DFT results

Ba2OTe (space group P4/nmm), +1.5% shear strain between [001] and [100] by HSE06 => computed band gap 2.64 eV [experimental value: unstrained Ba2OTe (P4/nmm): optical gap = 3.0 eV (approximate value)]
Cu2ZnSiS2Te2 (space group Fmm2) by HSE06 => computed band gap 1.01 eV
Sr2AlVO6 (space group Fm-3m), on the lattice of Sr2AlTaO6 by HSE06 => computed band gap 2.50 eV
Bi4 Ge1 Te7 (space group P$\bar{3}$m1) by B3PW91 => computed band gap 1.35 eV [experimental value: band gap = 0.21 eV (powder, temperature dependence of resistivity in the intrinsic region)]